Computed values

TlPbI3 (space group Pm-3m) by HSE -> calculated energy band gap 2.00 eV; vs measured: TlPbI3 (Cmcm): band gap = 2.25 eV (single crystal)
ordered AuCl0.5Br0.5 (space group P3m1) by GGA-PBE (remark: doubtful: the gap is so narrow that the bands may be crossed or inverted) -> calculated energy band gap 0.14 eV
ordered In0.5Al0.5N (space group P3m1), biaxially strained by -0.75% in the (0001) plane by GW (G0W0 from PBE) -> calculated energy band gap 2.00 eV; vs measured: In0.5Al0.5N (alloy, wurtzite, P63mc): optical gap = 2.56 eV (film, sputtered on sapphire, degenerate n-type 10^20-10^21 cm-3, Burstein-Moss shifted)
LuScO2Br2 (space group P4mm), biaxially strained by -3.6% in the (001) plane by PBE+D3(BJ) -> calculated energy band gap 3.64 eV
ordered W0.25Mo0.75 (space group P2/m), biaxially strained by +3% in the (001) plane by PW91 -> calculated energy band gap 0.00 eV
CrMoAl8 (space group C2/m) by GGA-PBEsol -> calculated energy band gap 0.00 eV
InAlO3 (space group Cm), +1.6% biaxial strain in the (010) plane, other dimensions held by GGA-PBE -> calculated energy band gap 1.88 eV
MgPt (space group P2_13) by r2SCAN+rVV10 -> calculated energy band gap 0.00 eV
δ-AuSn, [11-20] axis strained uniaxially by +2% by GGA-PBEsol -> calculated energy band gap 0.00 eV; vs measured: unstrained AuSn (B8_1, P63/mmc): band gap = 0 eV (a metal, no gap)
Sn2Ge2SeTe3 (space group Pm) by GW (G0W0 from PBE) -> calculated energy band gap 0.30 eV
ordered Sc0.5In0.5N (space group R-3m), P = 2 GPa by GW (G0W0 from PBE) -> calculated energy band gap 2.76 eV
WReS2Te2 (space group P-6m2) by DFT-LDA -> calculated energy band gap 0.00 eV
HfNbTi2O8 (space group Pmmm), biaxially strained by -1% in the (001) plane by r²SCAN -> calculated energy band gap 0.00 eV
HfS2, atomically thin sheet by HSE06@PBE -> calculated energy band gap 2.04 eV
ZrReSe4 (space group P-6m2) by PBE+D3(BJ) -> calculated energy band gap 0.00 eV
cubic PbTiO3 (space group Pm-3m), P = 12 GPa by GGA-PBEsol -> calculated energy band gap 1.43 eV
rock-salt SrS (space group Fm-3m) by HSE -> calculated energy band gap 3.97 eV; vs measured: band gap = 4.1 eV
InGaSeTe (space group R3m), biaxially strained by +2.4% in the (0001) plane, cell otherwise fixed by r2SCAN+rVV10 -> calculated energy band gap 0.38 eV
GaP, sheet, on the lattice of InP by HSEsol -> calculated energy band gap 0.00 eV
In2VCS (space group P-6m2) by HSEsol -> calculated energy band gap 0.00 eV
ordered Cd0.25Zn0.75S (space group P3m1), [0001] axis strained uniaxially by +1.6% by GLLB-SC -> calculated energy band gap 2.70 eV; vs measured: Cd0.25Zn0.75S (alloy, P63mc): band gap = 3.2 eV (film, optical absorption)
Hf2ZrTiO8 (space group P-42m), biaxially strained by -0.75% in the (001) plane by LDA+U -> calculated energy band gap 3.62 eV
PbHfO3 (space group R3m), biaxially strained by +2% in the (0001) plane, cell otherwise fixed by DFT-LDA -> calculated energy band gap 3.00 eV; vs measured: unstrained PbHfO3 (perovskite, Pbam): band gap = 3.4 eV (optical measurement)
ordered Bi2S1.5Te1.5 (space group C2/m) by HSE (remark: doubtful: the step to a band edge, which was taken from another method's bands, may not hold here) -> calculated energy band gap 0.00 eV; vs measured: Bi2S1.5Te1.5 (alloy, R-3m): band gap = 0.2 eV (ARPES at 10-80 K)